Calculated properties

1. AgMg2InS4 in Pmn21: a search for surface states (r2SCAN+rVV10) computed part of the gap that surface states fill 0.12 eV, computed reach of filled surface states into the gap 0.12 eV, computed reach of empty surface states into the gap 0.00 eV
2. Mg2RhAg in P4/mmm: r2SCAN density 6.61 g/cm³, energy above competing phases -2 meV/atom, cohesive energy 3.32 eV/atom, states at Fermi level 0.30 per eV per atom
3. rhombohedral DyZnPO in R-3m, rhombohedral: r2SCAN formation energy -2.11 eV/atom
4. hexagonal Ti3SiN2 in P6_3/mmc, hexagonal: r2SCAN formation energy -1.52 eV/atom
5. orthorhombic Na7Sr8CaMn8H48(2 -1 0) in F222, orthorhombic: r2SCAN surface energy 0.47 J/m2
6. monoclinic rubidium zinc phosphate (RbZnPO4) in P2_1, monoclinic: a hybrid's calculation of manganese's light (HSE06 ΔSCF on r2SCAN+U's structure, scaled to measurement) energy of Mn²⁺'s emission 2.36 eV
7. Bi2Sb2Te3Se3 in R3m: HSE06+D3 volume 28.7 Å³/atom
8. hexagonal Hf3ZrN4 in P6_3/mmc, hexagonal, Ni interstitial (Ni_i): r2SCAN (remark: with one N atom pushed out of its site, with the framework broken) binding energy of one added Ni atom -5.71 eV